DFT results

CsRbSc2Se4 [C2/m], ε_[001] = -1.5%, uniaxial / GGA-PBE / lattice constant a 16.42 angstrom / lattice parameter b 4.082 angstrom / c-axis length 6.928 angstrom / theoretical density 4.503 g/cm3 / mean NN distance 2.929 angstrom / smallest first-neighbour distance of selenium 2.743 angstrom
rutile-type Br2Ca / r²SCAN / calculated lowest direct bandgap 5.010 eV
NaMnAs [P4/nmm], -1.2% biaxial strain in the (110) plane / GGA-PBEsol / largest on-site spin moment 3.291 Bohr magnetons / strain energy 1.776 meV per atom / avg. in-plane stress (+ = tension) -1.195 GPa; vs observed: unstrained NaMnAs (tetragonal Cu2Sb-type, P4/nmm): ordered moment 4 μB (powder, for Mn, neutron diffraction)
In3O6Sc [R3] / MACE-MPA-0 (machine-learned potential) (remark: without LO-TO splitting) / highest phonon wavenumber at q = 0 (without LO–TO splitting) 584 1/cm
AuScZr2O6 [Pmm2] / GGA-PBEsol / V/N 14.0 Å3/atom
B2 MoW [Pm-3m] / GGA-PBE / lattice constant a 3.173 angstrom / theoretical density 14.55 g/cm3 / mean NN distance 2.748 angstrom
KLaO6Ta2 [P4/mmm] / MACE-MPA-0 (machine-learned potential) / elastic tensor component C44 43.37 GPa
SiWZr [P-62m] / MACE-MPA-0 (machine-learned potential) / V/N 16.7 Å3/atom
Ta2NbN3 [P-62m] / PET-OMAD-S (machine-learned potential) / ΔHf -1.33 eV per atom
C2SiZr [P63mc] / PET-OMat-S (machine-learned potential) / V/N 13.6 Å3/atom
HfZr [R-3m] / GGA-PBEsol / V/N 21.8 Å3/atom
Ge4MgMn [I4/mcm] / GGA-PBE / largest on-site spin moment 0.450 Bohr magnetons